MgPdHg [P-3m1] by r²SCAN -> elastic shear modulus 18 GPa, modulus of elasticity 50 GPa
beta-MnO2 by r2SCAN+rVV10 -> maximum local moment m_max 2.38 μB, μ_0M_s 0.00 T, lowest energy among non-FM spin configurations, referenced to FM -61.3 meV per magnetic atom [experiment: ordered moment 2.34 μB (for Mn)]
CaNi2MnO6 [C2] by r²SCAN -> maximum local moment m_max 2.50 μB, μ_0M_s 0.00 T, lowest energy among non-FM spin configurations, referenced to FM -23 meV per magnetic atom
CrH [P6_3/mmc] by r²SCAN -> maximum local moment m_max 2.34 μB, μ_0M_s 0.00 T, magnitude of the spin polarisation of the Fermi-level density of states 0.0 %, lowest energy among non-FM spin configurations, referenced to FM -186.4 meV per magnetic atom
AlSbO4 [I4_1md] by r²SCAN -> elastic shear modulus 131 GPa, modulus of elasticity 328 GPa
TlCuSb2Te4 [Cmc2_1], temperature: 300, doping: 20 by r²SCAN -> inertial (conductivity) effective mass at 300 K with 10²⁰ electrons/cm³ 0.32 m₀, Nv*K* for electrons (n = 10²⁰ cm⁻³, T = 300 K) 2.6, peak thermoelectric power factor (PF) for electrons along the most favorable axis at 300 K with a constant relaxation time of 10 fs 11.2 μW/(cm K²), transport effective mass of holes for p = 10²⁰ cm⁻³ at 300 K 0.85 m₀, Fermi surface complexity factor at 300 K for a hole concentration of 10²⁰ cm⁻³ 2.4, maximum p-type power factor along the best axis at 300 K (τ = 10 fs) 21.7 μW/(cm K²)
MnFeAsO6 [P-421m] by r2SCAN+U -> theoretical density 5.42 g/cm3
MnFe2Co [Fm-3m] by r²SCAN -> calculated Eg 0.00 eV
BaMn2ThO6 [P4/mmm], transition: Curie by r2SCAN linear response, Monte Carlo -> linear-response Curie temperature TC 574 K
ScMgNi [Cmcm] by r²SCAN -> net magnetization 0.00 μB/atom
VPS3 [C2/m], double counting: following, kelvin: 600 by PBEsol+DMFT at 600 K, paramagnetic -> DMFT band gap in the paramagnetic phase 1.5 eV, largest PM-state long-lived site magnetic moment along one axis calculated with DMFT 2.9 μB, max. local √⟨m_z²⟩ (DMFT) 3.04 μB
TbMg2 [P6/mmm] by GGA-PBE -> mean atomic volume 26.2 Å3/atom [experiment: TbMg2 (P63/mmc): volume 26.26 Å³/atom (diffraction)]
BaMnCrF7 [Imma] by GGA-PBE -> ΔEf -2.94 eV atom⁻¹
La3YFe4O12 [Pm] by r2SCAN+U -> theoretical density 6.36 g/cm3, signed distance to the hull of all other phases (positive above) 11 meV/atom
LiMnI3 [R3c] by r2SCAN+U+rVV10 -> maximum local moment m_max 4.61 μB, μ_0M_s 0.00 T, lowest energy among non-FM spin configurations, referenced to FM -20 meV per magnetic atom
KCdAs [P-6m2] by HSE -> calculated direct gap Eg^dir 0.45 eV